First-principles data

Compound  Space group  Case  expt.  Method  Remark  Volume per atom [Å³/atom]
As2 Cd1 Mg1 Rb2  P4̄m2, #115  -  -  DFT-r2SCAN  -  29.1
monocalcium aluminate (CaAl₂O₄)  P2₁/m, #11  -1.2% uniaxial deformation along [100]  unstrained CaAl2O4 (P21/c): volume = 12.76 Å³/atom (diffraction)  rigid-ion Morse (force field)  -  10.2
cobalt phosphosulfide (CoPS)  Pmn2₁, #31  +2% uniaxial deformation along [100]  -  optB88-vdW  -  13.9
Au2 Cd1 Zr3  P4/mmm, #123  -  -  DFT-HSE06  -  20.1
Ba1 Mg1 Te2  P4/mmm, #123  -  -  DFT-r2SCAN  -  36.7
Be2Zn3CdSe3STe2  P1  -  -  DFT-r2SCAN  -  22.9
strontium carbonate (SrCO₃)  C2/m, #12  -  SrCO3 (Pnma): volume = 12.76 Å³/atom (diffraction)  DFT-HSE06  -  13.6
Hf2 Mo1 Pd1  Cmmm, #65  -  -  r²SCAN+SOC  -  18.0
SrPtGe3  I4mm  -  -  DFT-HSE06  -  20.5
Al1 Si3 Sr2  P6̄m2, #187  -  -  DFT-r2SCAN  -  23.9
B19 nitinol  Pmma, #51  -  TiNi (P21/m): volume = 13.64 Å³/atom (diffraction)  TM  -  13.2
In1 La1 Si2  P3̄m1, #164  -  -  DFT-r2SCAN  -  23.8
Ga1 In1 Se3 Te1 Zn1  P1, #1  -  -  PBEsol+U  -  26.6
cubic antiperovskite Ba₃SnO  -  -  volume = 32.34 Å³/atom (diffraction)  r²SCAN+rVV10  -  32.1
As1 Au2 Cu1 Te4  I4̄2m, #121  -  -  DFT-HSE06  -  29.3
Ba5 S2 Se4 Sr1  C2/m, #12  -  -  DFT-HSE06  -  34.3
Au2 Cr1 O2  P3̄m1, #164  -  -  DFT-r2SCAN  -  13.1
Ag1 Pt2 Ta1  Pmm2, #25  -  -  PET-OMAD-S (machine-learned potential)  -  15.8
Ag1 Pd1  Pm3̄m, #221  -  -  PET-OMAD-S (machine-learned potential)  -  15.6
S2 Se2 Te1 Zn5  Imm2, #44  -  -  DFT (LDA)  -  21.5
Mo1 Rh1  Cmmm, #65  -  -  PET-MAD-S 1.6 (machine-learned potential)  -  14.7
BaAs2  P21/m  -  BaAs2 (Pc): volume = 28.99 Å³/atom (diffraction)  PET-OMat-S (machine-learned potential)  -  30.1
Pb4 Sn1 Te5  R3̄m, #166  -  -  rev-vdW-DF2  -  35.4
PbCl4  C2/c  at 3 GPa  -  rVV10  -  25.3
Ba2 F6 Zn1  P3̄m1, #164  +1.5% uniaxial deformation along [0001]  -  SevenNet-0 (machine-learned potential)  -  15.4
Al8 As4 P3 Sb1  Pm, #6  -  -  DFT-r2SCAN  -  22.7
4H-tin disulfide  -  -  -  HSE06+D3(BJ)  -  21.7
L12 Fe₃Ga  -  -  volume = 12.45 Å³/atom (diffraction)  vdW-DF-cx  -  11.7
ruthenium(III) oxide (Ru₂O₃)  Immm, #71  -  -  DFT-r2SCAN  -  11.1
Ba2 Pb1 Se4 Sr1  P2/m, #10  +2.25% equibiaxial strain in (001)  -  DFT (LDA)  -  32.0
Br2 Cl1 K3  P3̄m1, #164  -  -  DFT-PBEsol  -  33.6
Co4 Gd1 Mn1  F4̄3m, #216  -  -  DFT-r2SCAN  not the ground state  14.1